Calculated properties

Formula & Symmetry & System & Functional & Remark & Result & measured \\
\hline
rhombohedral Zr₂VMn & R3̄m & - & PBEsol+DMFT & - & largest screened d-shell local moment in the paramagnetic phase 2.031 Bohr magnetons; largest instantaneous d-shell magnetic moment 2.599 Bohr magnetons & - \\
rhombohedral In₆GaSb₂As₅ & R3m & - & r2SCAN0 & - & calculated bandgap energy 0.59 eV & - \\
monoclinic Mg₂Ta₂O₇ & C2/m & - & DFT (PBEsol) & - & electron effective mass 1.76 m0 & - \\
orthorhombic Mo₂InSn₃ & Fmm2 & - & HSEsol & - & calculated bandgap energy 0.00 eV & - \\
tetragonal ordered Zn₀.₂₅Cd₀.₇₅Te & I4̄2m & - & PET-OMAD-S (machine-learned potential) & - & volume 32.6 Å^3/atom & - \\
AlN & F-43m & +1.5% uniaxial strain along [111] & DFT (r2SCAN) & without LO-TO splitting & highest optical phonon frequency at Γ 662 1/cm & AlN (F-43m): highest zone-centre phonon = 646 cm⁻¹ (film, infrared spectroscopic ellipsometry) \\
triclinic Au₂InScSe₃S & P1 & - & PET-MAD-S 1.6 (machine-learned potential) & - & wavenumber of the lowest-lying optical phonon at the Brillouin zone centre (negative if imaginary) 41.74 1/cm & - \\
Y3Zr & Pm-3m & - & rev-vdW-DF2 & - & calculated bandgap energy 0.00 eV & - \\
monoclinic ordered Sr₀.₅Ba₀.₅O₂ & C2/m & - & hybrid DFT (HSE06) & - & calculated bandgap energy 4.08 eV & - \\
Al5P4Sb & I-4 & - & rev-vdW-DF2 & doubtful & electron effective mass 0.32 m0 & - \\
rhombohedral SnGe₂Sb₂Te₆ & R3m & at 2 GPa & hybrid DFT (HSE06) & - & electronic density of states near the Fermi level (within about 0.4 eV) 0.178 states/eV per atom & - \\
tetragonal ZrCu₆Al & P4/mmm & - & DFT (LDA) & - & electronic density of states near the Fermi level (within about 0.2 eV) 0.577 states/eV per atom & - \\